Computed values

PBE+D3(BJ) gives a two-dimensional structure of rhombohedral BiSbSe3 in No. 160 (3 layers) a calculated min. direct gap of 0.278 eV.

DFT-PBE gives the (11-20) face of A-type scandium(III) oxide (10.1 Å film) a calculated min. direct gap of 3.172 eV. In experiments on bulk Sc2O3 (Ia-3), the band gap is 6.3 eV.

HSE06@PBE predicts that rhombohedral B2CSe in No. 160 has a calculated min. direct gap of 3.942 eV.

hybrid DFT (HSE06) predicts that the (110) surface of zinc-blende GaAs in F-43m (10.1 Å film) has a calculated min. direct gap of 1.856 eV. When bulk GaAs (sphalerite, F-43m) is measured, the band gap is 1.42 eV (298 K).

PBE+D3(BJ) predicts that 6H-lead diiodide in No. 156 has a calculated min. direct gap of 2.193 eV. In the lab, PbI2 (P-3m1) shows a band gap of 2.55 eV.

DFT (LDA) predicts that a two-dimensional structure of trigonal platinum(IV) sulfide in No. 164 (4 layers) has a calculated min. direct gap of 0.922 eV.

HSE06@PBE predicts that a two-dimensional structure of monoclinic PtZrS2Se2 in No. 6 (2 layers) has a calculated min. direct gap of 1.216 eV.

HSE06@PBE gives the (11-20) face of hexagonal zinc telluride in No. 186 (8.6 Å film) a calculated min. direct gap of 2.975 eV. Experiment gives ZnTe (P63mc) an optical gap of 3.13 eV (nanostructure, 1.5 nm, (11-20) face, UV-Vis absorption).

PBE0@PBE gives the (010) face of orthorhombic tantalum(V) oxide in No. 65 (19.4 Å film) a calculated min. direct gap of 4.504 eV. Measurements on bulk Ta2O5 (Amm2) find a band gap of 4.0 eV (powder, diffuse reflectance).

DFT (LDA) predicts that the (0001) surface of β-Si3N4 in P63/m (4.4 Å film) has a calculated min. direct gap of 1.285 eV. Experimentally, bulk Si3N4 (cubic spinel, Fd-3m) has a band gap of 4.8 eV (powder, soft X-ray absorption and emission spectroscopy).

HSE06@PBE gives the (11-20) face of wurtzite gallium(III) phosphide in No. 186 (5.8 Å film) a calculated min. direct gap of 2.248 eV. Experiment gives GaP (P63mc) a band gap of 2.19 eV (nanostructure, film, 10 K, photoluminescence excitation).

DFT (LDA) predicts that a sheet of BN in P-6m2 (2 layers) has a calculated min. direct gap of 4.360 eV. In experiments on BN (hexagonal (h-BN), P63/mmc), the smallest direct gap is 6.45 eV (film, doped, 300 K, photocurrent excitation spectroscopy).

PBE0@PBE gives monoclinic Sb2SeTe2 in No. 8 a calculated min. direct gap of 0.755 eV. In the lab, Sb2SeTe2 (alloy, R-3m) shows a band gap of 0.42 eV (98 K, FTIR).

HSEsol predicts that tetragonal aluminium thiophosphate in No. 82 has a calculated min. direct gap of 3.620 eV.

hybrid DFT (HSE06) gives a sheet of GeSb2Se2Te2 in R3m (2 layers) a calculated min. direct gap of 0.343 eV.

WC gives the (110) face of antifluorite lithium sulphide (4.0 Å film) a calculated min. direct gap of 3.663 eV.

HSE06+D3(BJ)-ATM predicts that the (11-20) face of rhombohedral HgCdSTe in No. 160 (8.9 Å film) has a calculated min. direct gap of 1.707 eV.

HSE06@PBE gives the (10-10) face of hexagonal magnesium sulphide in No. 186 (7.0 Å film) a calculated min. direct gap of 3.872 eV.

DFT-PBEsol predicts that the (11-20) face of rhombohedral GeSi3C3Sn in No. 160 (8.4 Å film) (remark: doubtful: the gap is so narrow that the bands may be crossed or inverted) has a calculated min. direct gap of 0.142 eV.

HSE06@PBE predicts that the (010) surface of SiGeO4 in Cmmm (12.4 Å film) has a calculated min. direct gap of 3.917 eV.

DFT (LDA) gives the (11-20) face of trigonal Ga2NP in No. 156 (5.3 Å film) a calculated min. direct gap of 1.058 eV.

HSE06@PBE gives CuPt-ordered InAlP2 in R3m a calculated min. direct gap of 2.173 eV. In experiments on Al0.5In0.5P (alloy, F-43m), the smallest direct gap is 2.69 eV (film, 5 K).

WC predicts that the (010) face of orthorhombic SnBa2 in No. 62 (5.5 Å film) (remark: doubtful: the gap is so narrow that the bands may be crossed or inverted) has a calculated min. direct gap of 0.067 eV.

HSEsol predicts that the (11-20) face of trigonal Zn2MgO3 in No. 156 (6.5 Å film) has a calculated min. direct gap of 3.371 eV. Experiment gives Zn2MgO3 (alloy, P63mc) a band gap of 3.99 eV (film, optical transmission).

hybrid DFT (HSE06) gives the (11-20) face of trigonal lutetium trifluoride in No. 164 (3.9 Å film) a calculated min. direct gap of 9.666 eV.

HSE06@PBE predicts that a (11-20)-oriented film of AlGaN2 (about 8 Å thick, with In for the outermost Ga) has a calculated min. direct gap of 2.428 eV.

r²SCAN+rVV10 predicts that the (100) face of orthorhombic AIS (10.5 Å film) has a calculated min. direct gap of 1.175 eV. Experiment gives bulk AgInS2 (orthorhombic, Pna21) a band gap of 1.96 eV (single crystal).

DFT-PBEsol predicts that the (001) surface of karrooite (MgTi2O5) in Cmcm (10.0 Å film) has a calculated min. direct gap of 2.601 eV. In the lab, bulk MgTi2O5 (pseudobrookite, Cmcm) shows a band gap of 3.4 eV.

hybrid DFT (HSE06) predicts that the (111) face of vacancy-ordered double perovskite rubidium hexachloropalladate(IV) (22.7 Å film) has a calculated min. direct gap of 2.421 eV.

DFT (LDA) gives the (11-20) face of rhombohedral PbMgO3 in No. 161 (10.8 Å film) a calculated min. direct gap of 0.700 eV.

PBE+D3(BJ) gives a two-dimensional structure of β-lead monoxide (1 layer) a calculated min. direct gap of 2.862 eV. Experiment gives bulk PbO (P4/nmm) a smallest direct gap of 2.84 eV (300 K, optical absorption).

PBE0@PBE gives orthorhombic silicon dioxide in No. 20 a calculated min. direct gap of 8.294 eV. Measurements on SiO2 (P42/mnm) find an optical gap of 8.75 eV (single crystal, 290 K, optical absorption threshold).